When KBiO2 (space group R-3m) is calculated with WC, the calculated band-gap energy is 0.9 eV. We ran PBEsol on Na4SnO3 (space group Cc) and found that its calculated band-gap energy is 1.8 eV. We ran PBE+SOC on K2BiAsSnS6 (space group P3) and found that its calculated band-gap energy is 1.1 eV. When HfZrTi2Ir4Si4 (space group Pm) (shear strain of +4.5% between the [100] and [010] directions) is calculated with RPBE, the calculated band-gap energy is 0.0 eV. When an atomically thin sheet of Bi3SbSe6 is calculated with PBE0@PBE, the calculated band-gap energy is 1.8 eV. We ran r2SCAN+SOC on NbWMo2S8 (space group Imm2) and found that its calculated band-gap energy is 0.0 eV. When Sn2SSe (space group Pmn21) (+1% uniaxial strain along [001], other dimensions held) is calculated with HSE06, the calculated band-gap energy is 1.1 eV. We ran GW (G₀W₀@PBE) on Ge3SiO8 (space group Cmmm) (+3% biaxial strain in the (001) plane) and found that its calculated band-gap energy is 4.1 eV. When In2GaAlO6 (space group P-6m2) is calculated with GW (G₀W₀@PBE), the calculated band-gap energy is 3.4 eV. When InAuO (space group P-42m) is calculated with LDA, the calculated band-gap energy is 0.0 eV. We ran PBE+rVV10L on TiMoSe4 (space group P-6m2) (uniaxial strain ε = +2% along [0001]) and found that its calculated band-gap energy is 0.0 eV. We ran PBEsol on YRu2P2 (space group I4/mmm) (uniaxial strain ε = -2% along [001]) and found that its calculated band-gap energy is 0.0 eV. When CsKAgSbCl6 (space group F-43m) is calculated with HSE06@PBE, the calculated band-gap energy is 2.2 eV. We ran HSE06@PBE on an atomically thin sheet of InTe and found that its calculated band-gap energy is 1.9 eV. Experimentally, unstrained ZrGeTe (tetragonal ZrSiS-type (PbFCl-type), P4/nmm) has a band gap of 0 eV (metallic, no gap). When ZrGeTe (space group P4/nmm) (+2.4% uniaxial strain along [001]) is calculated with r2SCAN+rVV10, the calculated band-gap energy is 0.0 eV. When Mg3As2 (cubic, Ia-3) is measured, the band gap is 2.6 eV. When β-Mg3As2 is calculated with PBEsol, the calculated band-gap energy is 0.9 eV.